[GFN1-xTB (tight binding)] spinel zinc gallium oxide, uniaxial strain ∥ [110]: +3% (remark: without LO-TO splitting): ω_max(Γ) = 504 cm⁻¹; vs experiment: unstrained ZnGa2O4 (Fd-3m): highest zone-centre phonon = 706 cm⁻¹ (powder, Raman)
[r2SCAN+D3(BJ)] Zr3SSe5 (P3m1), biaxially strained by -1% in the (0001) plane: calculated lowest direct band-gap energy E_dir = 1.183 eV
[r²SCAN] zinc-blende ZnS (F-43m), +2% uniaxial strain along [001], other dimensions held (remark: without LO-TO splitting): ω_max(Γ) = 265 cm⁻¹; vs experiment: unstrained ZnS (F-43m): highest zone-centre phonon = 277.5 cm⁻¹ (16 K, Raman scattering)
[rMS-RPBEl] NiCs2F5 (P4/mmm), uniaxial strain ∥ [001]: -3.6%: total magnetic moment per atom = 0.00 μB per atom